DFT results

## Sn2GeSiO8 (space group Pm)
GGA-PBEsol results
calculated largest spacing between adjacent energy levels near the Fermi level: 1.477 eV
calculated HOMO-LUMO energy gap ΔEHL: 1.477 eV

## LuGaAl2O6 (space group R3), neutral O vacancy (site 1 of 2), 40-atom cell
GGA-PBE results
calculated largest spacing between adjacent energy levels near the Fermi level: 3.028 eV
calculated HOMO-LUMO energy gap ΔEHL: 3.028 eV

## zirconium titanate (space group I-4m2), Ti-site Ta, -1% biaxial strain in the (001) plane, 1/5 doping
LDA results
calculated largest spacing between adjacent energy levels near the Fermi level: 2.849 eV
calculated HOMO-LUMO energy gap ΔEHL: 0.000 eV
measured: undoped ZrTiO4 (alloy, Pbcn): band gap = 3.65 eV (diffuse reflectance at room temperature)

## lithium hexafluoroferrate (space group P-31m), F-site O, 16.7% O doping
HSE results
remark: doubtful
calculated largest spacing between adjacent energy levels near the Fermi level: 3.382 eV

## ilmenite NiTiO3 (space group R-3), neutral Ni vacancy, 40-atom cell
GGA-PBE results
remark: not the ground state
calculated largest spacing between adjacent energy levels near the Fermi level: 0.841 eV
calculated HOMO-LUMO energy gap ΔEHL: 0.000 eV

## antifluorite potassium oxide, O-site N, sublattice concentration 1/8
PBE0 results
remark: doubtful
calculated largest spacing between adjacent energy levels near the Fermi level: 2.384 eV

## Cd4SSeTe2 (space group Pm), S-site Sb, sublattice concentration 1/4
HSE results
calculated largest spacing between adjacent energy levels near the Fermi level: 0.904 eV
calculated HOMO-LUMO energy gap ΔEHL: 0.054 eV
highest spin moment of any atom: 0.118 Bohr magnetons

## MgZnO2 (space group P3m1)
GGA-PBEsol results
calculated largest spacing between adjacent energy levels near the Fermi level: 1.529 eV
calculated HOMO-LUMO energy gap ΔEHL: 1.529 eV
measured: Mg0.5Zn0.5O (alloy): band gap = 4.5 eV (film)

## SnSSe (space group P21/m), neutral S-on-Sn antisite, 24-atom cell
r²SCAN results
calculated largest spacing between adjacent energy levels near the Fermi level: 1.010 eV
calculated HOMO-LUMO energy gap ΔEHL: 1.010 eV
measured: SnSSe (alloy, P-3m1): band gap = 1.59 eV (nanostructure, diffuse reflectance)

## Sc4Se3Te3, neutral Te-on-Se antisite (6-fold site) in a sheet, 20-site supercell
HSE results
calculated largest spacing between adjacent energy levels near the Fermi level: 1.397 eV
calculated HOMO-LUMO energy gap ΔEHL: 1.397 eV

## Si7Ge (space group Cm), neutral Ge vacancy, 32-site supercell
r²SCAN results
remark: doubtful: the cell, or its vacuum, may be too small for this result
calculated largest spacing between adjacent energy levels near the Fermi level: 0.430 eV
calculated HOMO-LUMO energy gap ΔEHL: 0.430 eV

## Mg2GeSiO6 (space group R3)
LDA results
calculated largest spacing between adjacent energy levels near the Fermi level: 4.434 eV
calculated HOMO-LUMO energy gap ΔEHL: 4.434 eV